Computed values

[r2SCAN-L] Hf3TiS5Se3, sheet: electron affinity χ = 5.3 eV
[SOGGA] L12 Fe3Ga in Pm-3m, substitutional Cr on the Ga site (Cr_{Ga}), substituted fraction x = 1/8 (remark: doubtful): energy of substitution = 1.1 eV
[PBEsol] thallium hexachloroplatinate in Fm-3m, substitutional Ga on the Pt site (Ga_{Pt}), substituted fraction x = 1/4: calculated widest gap in the density of states around E_F = 1.442 eV, calculated energy gap between occupied and unoccupied states = 0.000 eV
[PBEsol] Sn3Ge4 in Cm, neutral Ge vacancy (site 3 of 8), 42-atom cell (remark: doubtful: it relaxed to a cell whose proportions differ from the given one's by over 8%): D(E) averaged from about 0.4 eV below to about 0.4 eV above E_F = 0.197 states/eV per atom
[HSE06] Ta3MoW2Al2 in I4mm: B_0 = 219 GPa
[HSE06] In3Ga2Sb5 in F222, substitutional Sn on the Sb site (Sn_{Sb}) (site 3 of 3), substituted fraction x = 1/15: energy of substitution = 1.1 eV
[rev-vdW-DF2] ZnSe in C2: mean atomic volume = 21 Å3/atom; vs experiment: ZnSe (F-43m): volume 22.76 Å³/atom (diffraction)
[r2SCAN] Hg2Zn2S3Se in Pm, neutral Zn vacancy (V_{Zn}) (next to 3 S and 1 Se), 32 atoms/cell (remark: doubtful): total spin moment per cell = 0.146 Bohr magnetons, largest local magnetic moment (spin contribution) = 0.054 Bohr magnetons